At the SCAN level, Pb_Sb (site 2 of 2) in a sheet of ordered Sb₂S₁.₅Te₁.₅ (on 1 of 8 sublattice sites) (remark: doubtful) shows an electron work function of 5.63 eV.
According to SevenNet-l3i5+D3(BJ) (machine-learned potential), Ga_Si in Al₂BaO₈Si₂ in P-3, trigonal (on 1 of 6 sublattice sites) has a substitution energy E_sub of 5.26 eV.
According to HSE06, CoGeMgO₄ in Imma, orthorhombic has a computed HOMO-LUMO energy gap ΔEHL of 3.271 eV and a largest local spin magnetic moment μ_spin of 2.496 μ_B.
At the PBE level, a (100)-oriented PbSe₂Sn surface in P4/nmm, tetragonal (d_slab = 4.3 Å) shows an avg. NN distance rNN of 2.818 Å, a geometric slab thickness excluding atomic radii of 2.021 Å and a minimum atomic pair distance r_min of 2.792 Å.
At the RPBE level, a (111)-oriented diamond cubic Si surface in Fd-3m, cubic (H-passivated thin film, t = 9.5 Å) shows an ionization potential of 4.85 eV.
At the HSE06@PBE level, the (110) surface of BN in F-43m (3.8 Å film) shows a computed direct gap Eg,dir of 2.137 eV. As measured, BN (hexagonal (layered), P63/mmc) has a smallest direct gap of 6.42 eV (film, 300 K, photocurrent excitation spectroscopy).
At the PBEsol level, a (10-10)-oriented C₂CrTa surface in R-3m, rhombohedral (d_slab = 3.6 Å) shows a density of states within about 0.2 eV of the Fermi energy of 0.628 states/eV per atom, a degree of spin polarisation around EF of 25.22 % and a largest local spin magnetic moment μ_spin of 1.171 μ_B.
At the PBE0@PBE level, a (11-20)-oriented CuPt-ordered GaP₀.₅As₀.₅ surface in R3m, rhombohedral (d_slab = 4.0 Å) shows an electron affinity χ of 3.03 eV.
At the PBE level, a (001)-oriented MgO₃Si surface in C2/m, monoclinic (d_slab = 22.2 Å) shows an ionization potential of 6.02 eV.
At the vdW-DF-cx level, ordered Sc₀.₅Ga₀.₂₅Al₀.₂₅N in Cm, monoclinic shows an electron effective mass of 0.41 mₑ.
According to LDA, SbNbTe4 in Pmn21 (remark: doubtful: it includes the strain energy of another functional's geometry) has a formation enthalpy of -0.12 eV per atom.
At the LDA level, V_N⁰ (site 6 of 6) in Al₂GaN₃ in Cm, monoclinic (supercell size: 24 atoms) (remark: doubtful) shows a net μ_spin per cell of 0.260 μ_B and a largest local spin magnetic moment μ_spin of 0.051 μ_B.
At the rev-vdW-DF2 level, a neutral Mo-on-Te antisite in Mo2S3Te in P3m1 (24-atom cell) shows an avg. 1NN radial relaxation around the defect (+ outward, − inward) of -0.057 Å and a maximum host-atom displacement of 0.081 Å.
At the r2SCAN level, CGeSi₆ in R3, rhombohedral shows an average volume per atom of 16.1 Å³ per atom.
At the PET-OMAD-S (machine-learned potential) level, AlRu₃Si₂ in P-3m1, trigonal shows a formation enthalpy of -0.76 eV per atom.
According to PBEsol, GeHfO₄ in Pmn2₁, orthorhombic (remark: doubtful) has a b-axis lattice constant of 6.149 Å.
According to HSE06@PBE, a (100)-oriented anatase-type O₂Sn surface in I4₁/amd, tetragonal (d_slab = 8.0 Å) has a computed direct gap Eg,dir of 3.335 eV. In experiments on O2Sn (P42/mnm), the band gap is 3.6 eV (n-type).
At the PBE+D4 level, a thin (10-10)-oriented layer of OZn (thickness t ≈ 8 Å) shows an ionization potential of 5.89 eV.
At the PBE level, Zn_Si (site 4 of 4) in IrPt₃Si₄ in Pm, monoclinic (on 1 of 16 sublattice sites) shows a lattice constant a of 5.542 Å, a b-axis lattice constant of 3.588 Å, a c of 6.083 Å, a mean dopant-site bond length (CN = 8) of 2.650 Å and a relative change in mean atomic volume of 0.185 %.
According to PBE, a (100)-oriented CoCuV surface in I4mm, tetragonal (d_slab = 4.5 Å) has an avg. NN distance rNN of 2.371 Å, a geometric slab thickness excluding atomic radii of 3.339 Å and a minimum atomic pair distance r_min of 2.244 Å.
At the PBEsol level, a (0001)-oriented GaN₃Sr₃ surface in P6₃/m, hexagonal (d_slab = 5.4 Å) shows an ionization potential of 3.38 eV.
At the HSEsol level, an atomically thin sheet of epsilon-InSe in P-6m2, hexagonal (2 layers thick) shows a computed direct gap Eg,dir of 1.787 eV. When InSe (P-6m2) is measured, the optical gap is 1.9 eV (film, 2 layers, 300 K, photoluminescence).
According to PBE, a sheet of Zr2Sn2S4Te3Se (remark: doubtful: it includes the strain energy of another functional's geometry) has a ΔE_mix vs. isostructural 2D ZrSnS₂Se₂ and 2D ZrSnS₂Te₂ of 0.372 meV/atom.
According to PBEsol+D3(BJ), B1 BrNa has a bulk modulus of 27 GPa. As measured, it has a bulk modulus of 19.9 GPa (NaCl structure, 298 K, adiabatic).